DFT results

- Pd9NiAg2 (P4/mmm): TM computed band-gap energy 0.00 eV
- TiS (P-6m2), +0.8% biaxial strain in the (11-20) plane: DFT-r2SCAN a 3.282 Å, cell parameter along the c axis 3.242 Å, crystallographic density Dx 4.418 g cm⁻³, average nearest-neighbor distance ⟨dNN⟩ 2.486 Å, shortest bond length from Ti to its first coordination sphere 2.486 Å, longest Ti bond length in the first coordination shell 2.494 Å [experiment: unstrained TiS (P-6m2): a = 3.287, c = 3.21 Å (powder); unstrained TiS (P63/mmc): density 4.46 g/cm³]
- monoclinic benzene (C6H6) (P21/c, monoclinic), +1.5% biaxial strain parallel to (001): r²SCAN+D3(BJ)-ATM cell volume per atom 9.5 Å³ per atom [experiment: unstrained C6H6 (P21/c): volume 9.30 Å³/atom (298 K, diffraction)]
- Pd2CoIn (P4/mmm, tetragonal): MS1 net magnetization 0.48 Bohr magnetons per atom
- rhombohedral perovskite LaNiO3, uniaxial [1-100] strain of +1.2%: DFT-r2SCAN mean transverse normal strain -0.469 %
- Pb3SnS4 (C2/m, monoclinic), C2/m atomic arrangement with 46% mixed pairs: SCAN (remark: doubtful: it includes the strain energy of another functional's geometry) relative energy vs. the C2/m ordering with 42% heteroatomic pairs 0.262 meV/atom
- Fe6CoSi (P4/mmm, tetragonal), +0.5% biaxial strain parallel to (110): DFT-PBEsol a 3.939 Å, cell parameter along the c axis 5.576 Å, crystallographic density Dx 8.104 g cm⁻³, average nearest-neighbor distance ⟨dNN⟩ 2.413 Å, shortest bond length from Si to its first coordination sphere 2.413 Å, longest Si bond length in the first coordination shell 2.413 Å
- SrYCuS2Se (Cmcm): AK13 hole effective mass (harmonic mean over directions) 0.979 m_0
- BeCu2TiSe4 (I-42m): DFT-PBEsol cell volume per atom 20.0 Å³ per atom
- SO2 (Aea2, orthorhombic), uniaxial [100] strain of +1.6%: PET-OMat-S+D3(BJ) (machine-learned potential) total energy per atom referenced to zero strain 0.186 meV/atom, applied uniaxial stress (σ > 0 for tension) 0.210 GPa
- Fe2CoGe (F-43m, cubic): DFT-PBEsol cell volume per atom 11.2 Å³ per atom
- Ti2S3 (R-3, rhombohedral), uniaxial [11-20] strain of +3%: GFN1-xTB (tight binding) density of electronic states g(E) within roughly 0.2 eV on either side of the Fermi level 3.969 states/eV per atom, total energy per atom referenced to zero strain 4.279 meV/atom, applied uniaxial stress (σ > 0 for tension) 2.667 GPa
- Sc2BiSbO6 (R3, rhombohedral): DFT-r2SCAN bulk elastic modulus 42 GPa
- LaSH (P-6m2): GW (G0W0@HSE06) computed band-gap energy 3.31 eV
- BaLa2Pt (R-3m, rhombohedral): DFT-HSE06 computed band-gap energy 0.00 eV
- GeSi4C4Sn (I-4): DFT-r2SCAN computed min. direct gap 1.462 eV